According to DFT-r2SCAN, Sn₂Sr₅IF (I4/mcm, #140) has a volume per atom of 36.0 Å³ per atom.
At the DFT-PBEsol level, Hf₉C₈O₂ (R3̄m, #166) shows a volume per atom of 12.1 Å³ per atom.
At the DFT-r2SCAN level, LuCs₂F₅ (Cmcm, #63) shows a volume per atom of 24.2 Å³ per atom.
According to DFT-r2SCAN, Nb₅Si₂N₈ (P6̄m2, #187) has a volume per atom of 11.2 Å³ per atom.
At the DFT-r2SCAN level, PaInRa₂O₆ (P4/mmm, #123) shows a volume per atom of 16.7 Å³ per atom.
According to DFT-r2SCAN, Sc₂Nd₂BaO₇ (P4₂/mnm, #136) has a volume per atom of 14.3 Å³ per atom.
At the DFT-HSE06 level, Bi₄AlGe₄O₁₈As (P1̄, #2) shows a volume per atom of 15.3 Å³ per atom.
According to r²SCAN+rVV10, AcSiSe₃ (P2₁/c, #14) has a volume per atom of 27.5 Å³ per atom.
According to DFT-r2SCAN, Zr₁₁ScN₁₆ (Pm, #6) has a volume per atom of 11.7 Å³ per atom.
According to DFT-HSE06, Al₂CuLiS₄ (P4̄m2, #115) has a volume per atom of 19.1 Å³ per atom.
According to DFT-r2SCAN, Zr₁₅Bi₁₆AgO₅₆ (P1, #1) has a volume per atom of 14.9 Å³ per atom.
At the r²SCAN+U level, Al₂CuSiO₆ (P1, #1) shows a volume per atom of 8.6 Å³ per atom.
According to r²SCAN+rVV10, Ir₂BaP₂ (I4/mmm, #139) has a volume per atom of 19.7 Å³ per atom. When it is measured, the volume is 19.58 Å³/atom (diffraction).
At the r²SCAN+rVV10 level, CaO₃ (Aea2, #41) shows a volume per atom of 11.9 Å³ per atom.
According to DFT-r2SCAN, Hf5BN3 (R3m) has a volume per atom of 13.4 Å³ per atom.
According to r²SCAN+U, Co₁₅VTe₈O₂₄F₁₆ (P1, #1) has a volume per atom of 12.6 Å³ per atom.
According to DFT-r2SCAN, Ta₃C₂ (P6₃/mmc, #194) has a volume per atom of 12.7 Å³ per atom.
At the DFT-r2SCAN level, NbSc₃O (Pm3̄m, #221) shows a volume per atom of 17.4 Å³ per atom.
According to r²SCAN+U, GeMoO5 (P4/n) has a volume per atom of 12.4 Å³ per atom.
At the DFT-r2SCAN level, Sn₂CuNi (P3̄m1, #164) shows a volume per atom of 17.7 Å³ per atom.
At the DFT-PBEsol level, PdMo₂ (P2₁/m, #11) shows a volume per atom of 15.0 Å³ per atom.
At the r²SCANh level, Cu6Cd6Al5SnS18 (Pm) (no spin) shows a volume per atom of 20.9 Å³ per atom.
At the DFT-HSE06 level, ScMg₂BiO₆ (R3, #146) shows a volume per atom of 11.6 Å³ per atom.
According to r²SCAN+rVV10, Be₄CdTe₅ (Imm2, #44) has a volume per atom of 24.5 Å³ per atom.
According to DFT-r2SCAN, Sc₂GdRb₃O₆ (P6₃/mcm, #193) has a volume per atom of 15.6 Å³ per atom.
At the revTPSS level, Sc₂Y₃Ge₃ (P6₃/mcm, #193) shows a volume per atom of 22.5 Å³ per atom.
At the DFT-r2SCAN level, Cr₂GeC (R3̄m, #166) shows a volume per atom of 12.1 Å³ per atom.
At the DFT-PBEsol level, Sc₇BaSb₄S₄ (Pmmm, #47) shows a volume per atom of 22.2 Å³ per atom.
At the DFT-r2SCAN level, U₂CaSrO₈ (C2/m, #12) shows a volume per atom of 13.2 Å³ per atom.
According to DFT-r2SCAN, SnCaI₄ (P2/m, #10) has a volume per atom of 43.2 Å³ per atom.
According to DFT-PBEsol, GaIrMg (Pnma, #62) has a volume per atom of 16.3 Å³ per atom.
At the DFT-r2SCAN level, ZrTh₂N₃ (P3̄m1, #164) shows a volume per atom of 15.3 Å³ per atom.